C12H28NiP2Se4 in P21/c, at 4.5 GPa by r2SCAN+rVV10 -> lattice constant a 8.692 Å, lattice constant b 9.835 Å, lattice constant c 12.03 Å, density 2.519 g/cm³, mean distance to the nearest neighbour 1.237 Å, shortest distance from P to its first shell of neighbours 1.798 Å [measured: C12H28NiP2Se4 (P21/c): a = 9.287 Å (single crystal, 100 K, single-crystal X-ray diffraction, on the paper's own axes)]
Fe2Si (diiron silicide) in P-62m, at p = 3 GPa by PBEsol -> lattice constant a 6.480 Å, lattice constant c 2.669 Å, density 7.173 g/cm³, mean distance to the nearest neighbour 2.350 Å, shortest distance from Fe to its first shell of neighbours 2.305 Å, longest distance from Fe to its first shell of neighbours 2.669 Å [measured: Fe2Si (phase not stated) at ambient pressure: density 7 g/cm³]